Calculations on HfZrSiGeO₈ in I-4 with HSE06@PBE yield a calculated bandgap energy of 6.13 eV. With PBEsol, we obtain for Co₂PdNi(110) surface in Pmmm (6.2 Å thick film) a calculated bandgap energy of 0.00 eV. With HSE06@PBE, we obtain for AlBN₂ in R3m a calculated bandgap energy of 4.47 eV. With r²SCAN, we obtain for TiNbSi₄(110) surface in F222 (6.2 Å thick film) a calculated bandgap energy of 0.00 eV. Calculations on Y₂Al₃As₂(001) surface in C2/m (14.0 Å thick film) with LDA yield a calculated bandgap energy of 0.00 eV. Calculations on a 2D sheet of In₂Al₃GaSe₄S₂ with HSE06@PBE yield a calculated bandgap energy of 2.68 eV. With WC, we obtain for CoTc in P4/mmm a calculated bandgap energy of 0.00 eV. Calculations on ordered Hg₀.₄Zn₀.₆S(11-20) surface in R3m (3.9 Å thick film) with HSEsol yield a calculated bandgap energy of 2.96 eV. With HSE03, we obtain for rock salt AgCl(001) surface (10.9 Å thick film) a calculated bandgap energy of 2.34 eV. When bulk AgCl (rock-salt, Fm-3m) is measured, the band gap is 3.2 eV (300 K, indirect). With optB88-vdW, we obtain for Pb₂Si₃CGe₄ in Cm a calculated bandgap energy of 0.00 eV. With HSE06@PBE, we obtain for the (010) surface of InAlN2 in Pmc21 (5.8 Å film) a calculated bandgap energy of 2.27 eV. Measurements on Al0.5In0.5N (alloy, wurtzite, P63mc) find an optical gap of 2.56 eV (film, sputtered on sapphire, degenerate n-type 10^20-10^21 cm-3, Burstein-Moss shifted). Calculations on a 2D sheet of AlCl₃ in C2/m (2-layer-thick film) with PBE+D3(BJ) yield a calculated bandgap energy of 5.33 eV. With PBE, we obtain for the (100) surface of AgCu2Sn in Ama2 (6.7 Å film) a calculated bandgap energy of 0.00 eV. Calculations on a (101)-cut slab of Ni₂TlS₂ (about 7 Å thick, with tellurium in place of the outermost sulfur) with r²SCAN yield a calculated bandgap energy of 0.00 eV. Calculations on a sheet of MoSTe with PBE yield a calculated bandgap energy of 1.02 eV. With HSE06@PBE, we obtain for a 2D sheet of ordered GeSe₀.₅Te₀.₅ in Pmc2₁ (2-layer-thick film) (remark: doubtful: the cells may differ in a second way, such as a distortion that only some of them made, so their differences needn't come from the stated change) a calculated bandgap energy of 0.85 eV. With PBEsol, we obtain for the (111) surface of TaRu3 in Pm-3m (4.5 Å film) a calculated bandgap energy of 0.00 eV. Calculations on a (001)-cut slab of LiI (about 15 Å thick, with silver in place of the outermost lithium) with HSE06@PBE yield a calculated bandgap energy of 1.91 eV. Calculations on the (100) surface of CsRbGa2S4 in C2 (14.1 Å film) with PBE yield a calculated bandgap energy of 2.72 eV. With HSE03, we obtain for ordered Mg₀.₅Zn₀.₅O(11-20) surface in R3m (4.8 Å thick film) a calculated bandgap energy of 3.31 eV. Measurements on Mg0.5Zn0.5O (alloy) find a band gap of 4.5 eV (film). With vdW-DF-C09, we obtain for BaFe2P2O8 in P-1 a calculated bandgap energy of 0.00 eV. Experiment gives BaFe2P2O8 (R-3) an optical gap of 1.5 eV (optical spectroscopy). With PBE, we obtain for the (10-11) surface of PtNi2 in P-3m1 (10.7 Å film) a calculated bandgap energy of 0.00 eV. Calculations on a 2D sheet of CoCl₂ in P-3m1 (2-layer-thick film) with HSEsol yield a calculated bandgap energy of 3.81 eV. In the lab, CoCl2 (R-3m) shows a band gap of 3.9 eV (film, 1 layer, scanning tunnelling spectroscopy at low temperature). With LDA, we obtain for a 2D sheet of Bi₅SbTe₉ in Cm (number of layers: 1) a calculated bandgap energy of 0.84 eV.